According to HSE06@PBE, ordered Sn0.1Si0.4Ge0.5 (space group I-4, No. 82) (uniaxial strain ∥ [001]: +1.6%) has a calculated VBM–CBM gap of 0.96 eV.
At the MACE-MPA-0 (machine-learned potential) level, Ga2CuSiN4 (space group P-6m2, No. 187) shows a Voigt–Reuss–Hill shear modulus of 57.65 GPa, an E_VRH of 155.3 GPa, a C11 of 310.6 GPa, a C12 of 204.2 GPa, a C13 of 84.90 GPa and a C33 of 220.8 GPa.
At the MACE-MPA-0 (machine-learned potential) level, ScBSb2 (space group P3m1, No. 156) (remark: doubtful: it relaxed to a cell whose proportions differ from the given one's by over 8%) shows a C11 of 93.79 GPa, a C12 of 44.08 GPa, a C13 of 46.98 GPa, a C33 of 148.2 GPa and a C44 of -7.95 GPa.
At the PW91 level, AlNiCoRu (space group F-43m, No. 216) (remark: doubtful: it includes the strain energy of another functional's geometry) shows a formation enthalpy of -0.17 eV per atom.
According to LAK, ordered Ga0.5Al0.5Sb (space group F-43m, No. 216) (remark: doubtful: it includes the strain energy of another functional's geometry) has a ΔE relative to the P-4m2 configuration of -0.848 meV per atom.
At the DFT (PBE) level, RbKHgO2 (space group I4mm) (remark: without LO-TO splitting) shows a highest optical phonon frequency at Γ of 589 1/cm.
According to PBE+D3(BJ), ordered GaSe0.5S0.5 (space group R3m, No. 160) has a volume per atom of 23.2 Å³/atom.
According to PET-OMat-S (machine-learned potential), marcasite-type iron diphosphide has a volume per atom of 12.7 Å³/atom.
At the SevenNet-0 (machine-learned potential) level, NiRuGeSi (space group Pm, No. 6) shows a compression modulus of 140 GPa.
According to DFT (r2SCAN), Pb3C2Ge (space group P3m1, No. 156) (under an applied pressure of 3 GPa) has an electronic density of states near the Fermi level (within about 0.4 eV) of 0.223 states/eV per atom.
According to DFT (PBE), LaLuAl2O6 (space group P4/mmm) (at 3 GPa) (remark: doubtful) has an orientationally averaged effective hole mass (harmonic average) of 0.898 m0.
According to r2SCAN+rVV10, ordered Hf0.5Ti0.5N (space group P4/mmm, No. 123) has a volume per atom of 10.6 Å³/atom.
At the SevenNet-l3i5 (machine-learned potential) level, Ge2BiGaTe5 (space group P3m1, No. 156) (remark: doubtful: it includes the strain energy of another functional's geometry) shows a formation enthalpy of -0.15 eV per atom.
At the LAK level, body-centered cubic iridium shows a net magnetic moment μ of 1.30 Bohr magnetons per atom.
At the DFT (r2SCAN) level, V2TiHfO8 (space group Cm, No. 8) (remark: doubtful) shows an orientationally averaged effective hole mass (harmonic average) of 5.036 m0.
At the PET-OMAD-S (machine-learned potential) level, Ti3C2Ge (space group P63/mmc, No. 194) (+0.8% equibiaxial strain in (0001)) shows an elastic strain energy of 1.741 meV per atom and a mean biaxial stress (tension positive) of 2.873 GPa.
According to DFT (PBEsol), Ba3ZrNb2O9 (space group P4/mmm) has an electronic density of states near the Fermi level (within about 0.4 eV) of 0.178 states/eV per atom.
At the DFT (PBE) level, lithium tetrafluoroaluminate (LiAlF4) (space group R-3m, No. 166) shows an effective mass of electrons of 0.58 m0.
In experiments on CdF2 (Fm-3m), the smallest direct gap is 8.7 eV. According to GW (G0W0@PBE), fluorite CdF2 (space group Fm-3m) has a calculated direct band gap of 5.952 eV.
At the HSE06@PBE level, a sheet of WS2 (+2% uniaxial strain in its plane, at right angles to a shortest lattice vector) shows a calculated VBM–CBM gap of 2.36 eV.
According to MACE-MPA-0 (machine-learned potential), zirconium disulfide (ZrS2) (space group I-42d, No. 122) has a volume per atom of 30.8 Å³/atom.
As measured, unstrained Fe3Co3Ni4 (alloy, Fm-3m) has a saturation moment per atom of 1.459 μB (saturation magnetisation from 60-300 K extrapolated to 0 K). According to DFT (PBE), Fe3Co3Ni4 (space group P4mm) (+2% uniaxial strain along [001], other dimensions held) has a net magnetic moment μ of 1.55 Bohr magnetons per atom.
According to rev-vdW-DF2, schuetteite (Hg3SO6) (space group P3121, No. 152) (+2.4% equibiaxial strain in (0001)) has an elastic strain energy of 7.535 meV per atom and a mean biaxial stress (tension positive) of 3.366 GPa.
According to DFT (PBEsol), Nb2W2Se5Te3 (space group P3m1) (-0.5% biaxial strain in the (0001) plane) (remark: doubtful) has an electronic density of states near the Fermi level (within about 0.4 eV) of 0.425 states/eV per atom.
According to rev-vdW-DF2, RePbS2Se2 (space group P3m1, No. 156) has a ρ_calc of 7.522 g/cm³, an average nearest-neighbour interatomic distance of 2.588 Å, an a of 3.668 Å, a lattice constant c of 11.66 Å and an average of the 6 shortest interatomic distances from the Pb site of 2.738 Å.
According to DFT (PBE), Zn3CaSe4 (space group Amm2, No. 38) (remark: without LO-TO splitting) has a highest optical phonon frequency at Γ of 253 1/cm.
At the DFT (LDA) level, TiC (space group P63/mmc) shows an electronic density of states near the Fermi level (within about 0.2 eV) of 0.127 states/eV per atom.
At the PET-OMat-S (machine-learned potential) level, Tl2ZnBr4 (space group P21) (remark: without LO-TO splitting) shows a highest optical phonon frequency at Γ of 206 1/cm.
According to DFT (PBE), Ag2NiPd (space group Pmmm, No. 47) (opposite spins on successive (100) layers) (remark: doubtful) has an electronic density of states near the Fermi level (within about 0.4 eV) of 0.992 states/eV per atom.
At the DFT (PBEsol) level, AlInO3 (space group R-3c, No. 167) shows a volume per atom of 10.0 Å³/atom.
At the HSE06@PBE level, HgMg3S2Se2 (space group Cmm2) shows a calculated VBM–CBM gap of 2.48 eV.
At the MACE-MPA-0 (machine-learned potential) level, TiNbCaSrO6 (space group F-43m, No. 216) shows a volume per atom of 12.7 Å³/atom.